Crystal & Space group & System & Method & Remark & Highest Γ-point phonon frequency [cm^-1] & measured \\
\hline
rock-salt tin monophosphide & Fm-3m, cubic & - & LDA & without LO-TO splitting & 139 & - \\
rhombohedral LuAuTe2 & R-3m, rhombohedral & - & PET-MAD-S 1.6 (machine-learned potential) & without LO-TO splitting & 136 & - \\
cubic Ca2CdSeO6 & Fm-3m, cubic & - & BEEF-vdW & without LO-TO splitting & 747 & - \\
tetragonal MnMoCo6Ga4 & I4/mmm, tetragonal & - & SevenNet-0 (machine-learned potential) & without LO-TO splitting & 244 & - \\
trigonal ordered Mg0.125Hg0.875S0.5Se0.5 & P3m1, trigonal & - & PET-OMat-S (machine-learned potential) & without LO-TO splitting & 280 & - \\
orthorhombic zinc metasilicate (ZnSiO3) & Amm2, orthorhombic & - & SevenNet-0 (machine-learned potential) & without LO-TO splitting & 972 & - \\
triclinic C28H24N2O4S4 & P-1, triclinic & at 1.5 GPa & PET-MAD-S 1.6+D3(BJ) (machine-learned potential) & without LO-TO splitting & 3230 & - \\
cubic KLaTi2O6 & Fm-3m, cubic & - & MACE-MPA-0 (machine-learned potential) & without LO-TO splitting & 826 & - \\
orthorhombic MgPb2SSe2 & Cmc21, orthorhombic & - & PET-OMat-S (machine-learned potential) & without LO-TO splitting & 293 & - \\
Ga3Al2P4Sb & Imm2 & - & PET-OMAD-S (machine-learned potential) & without LO-TO splitting & 431 & - \\
tetragonal Sb2Al2NAs3 & P-4m2, tetragonal & - & SevenNet-l3i5 (machine-learned potential) & without LO-TO splitting & 318 & - \\
hexagonal ScTi3N4 & P63/mmc, hexagonal & - & MACE-MPA-0 (machine-learned potential) & without LO-TO splitting & 603 & - \\
cubic Ba6SnO8 & Fm-3m, cubic & - & rigid-ion Morse (force field) & without LO-TO splitting & 582 & - \\
triclinic Ag2ZnBr2I2 & P1, triclinic & - & PET-OMat-S (machine-learned potential) & without LO-TO splitting & 189 & - \\
AgAlTiS4 & C2 & - & PET-OMAD-S (machine-learned potential) & without LO-TO splitting & 483 & - \\
tetragonal Sr2Pd4As3Bi & P-4m2, tetragonal & - & PET-MAD-S 1.6 (machine-learned potential) & without LO-TO splitting & 215 & - \\
monoclinic FeBi2F8 & C2/m, monoclinic & - & GGA-PBEsol & without LO-TO splitting & 494 & - \\
rhombohedral Li2TlAsI6 & R-3, rhombohedral & - & MACE-MPA-0 (machine-learned potential) & without LO-TO splitting & 215 & - \\
orthorhombic TiWNi2Al4 & Pmm2, orthorhombic & - & EAM (force field) & doubtful: it relaxed to a cell whose proportions differ from the given one's by over 8%; without LO-TO splitting & 283 & - \\
VNi6Ge6 & P6/mmm & - & GGA-PBEsol & without LO-TO splitting & 372 & - \\
rock-salt indium(III) nitride & - & - & WC & without LO-TO splitting & 282 & InN (F-43m): highest zone-centre phonon = 457 cm⁻¹ (film, Raman scattering) \\
cubic CrMn2Ni & Fm-3m, cubic & - & PET-OMat-S (machine-learned potential) & without LO-TO splitting & 226 & - \\
monoclinic Sc3Cu2Si4 & C2/m, monoclinic & - & SevenNet-l3i5 (machine-learned potential) & without LO-TO splitting & 395 & - \\
trigonal In4Al2P3As3 & P3m1, trigonal & - & GGA-PBEsol & without LO-TO splitting & 436 & - \\